Crystal, Symmetry, System, expt., Method, Remark, Volume [Å³/atom]
Ba₂Ir, P6₃mc, -, -, BEEF-vdW, -, 45.2
ScGaAlN₃, P3m1, -0.75% biaxial strain in the (0001) plane, -, TM, -, 9.6
ZrCo₂P₂, P3̄m1, -, -, PBEsol, -, 13.7
AgInSO₅, C2/c, -, -, MACE-MPA-0 (machine-learned potential), -, 14.4
LaCd₅, P6/mmm, -, -, r²SCAN+D3(BJ), -, 23.7
CuPtF6, R-3, -1% uniaxial strain along [0001], unstrained CuPtF6 (P-1): volume 12.28 Å³/atom (diffraction), PBEsol, -, 12.3
Au₃GaBi₂, I4/mmm, -, -, r2SCAN, -, 23.8
BaSr2Ca3, P4/mmm, -, -, PET-OMat-S (machine-learned potential), -, 49.4
Ca₂PtO₄, Imma, -, -, r²SCAN+rVV10, -, 13.9
Mo₃S₄Se₂, P3m1, -, -, rVV10, -, 19.3
TaPt₂Ag, I4/mmm, -, -, AM05, -, 15.5
Ta₃CrMo₂, P4/mmm, -, -, r2SCAN, -, 16.0
cadmium diarsenide (CdAs₂), Pna2₁, -, -, PET-OMAD-S (machine-learned potential), -, 27.1
lanthanum sulfofluoride (LaSF), P6₃/mmc, -, LaSF (P4/nmm): volume 19.09 Å³/atom (diffraction), r2SCAN, -, 19.6
ZrTiPd, P4/nmm, -, -, r²SCAN-L, -, 18.1
In2Al3P5, R-3m, -, -, r2SCAN, -, 17.9
Bi₃S₃O₂, I4/mmm, +1.6% biaxial strain in the (001) plane, unstrained Bi3S3O2 (I4/mmm): volume 20.31 Å³/atom (diffraction), r²SCAN+D3(BJ), -, 20.9
Heusler NbNi₂Sn, -, -, volume 14.58 Å³/atom (diffraction), PET-OMat-S (machine-learned potential), -, 14.8
Ga₄C₃, R3̄m, +0.8% biaxial strain in the (0001) plane, -, HISS, -, 12.2
Ga₂BAlN₃P, Pm, -, -, SevenNet-l3i5 (machine-learned potential), -, 11.6
B₅N₂P₂As, I4̄m2, -1% uniaxial strain along [001], -, GFN1-xTB (tight binding), -, 9.7
ordered NaSn₀.₅Ge₀.₅I₃, R3, -, -, HSE06, doubtful: this method may have relaxed the cell to another structure than the given one, 41.8
Heusler NbRu₂Ga, -, -, -, r2SCAN, -, 14.6
Ca₂Sn₃, Immm, -, -, SOGGA, -, 28.4
CdHg2In3Sb3S3, Cm, -, -, r2SCAN, -, 30.8
Sc3ZnN, P63/m, -, -, MACE-MPA-0 (machine-learned potential), -, 17.6
BeZn2CdSeTe3, Pm, -, -, r2SCAN, -, 27.1
AlPdNiIn, F4̄3m, -, -, SOGGA11, -, 15.7
C₃BrN, P2₁/m, at 2 GPa, -, PBEsol+D3, -, 15.0
TiMo₂NbC₄, Pmm2, -, -, r²SCAN+SOC, -, 10.5
Ga₂NAs, P3m1, -1% biaxial strain in the (0001) plane, -, SCAN, -, 16.4
Pb4ZnS3Se2, R3m, -, -, HSE06, -, 26.0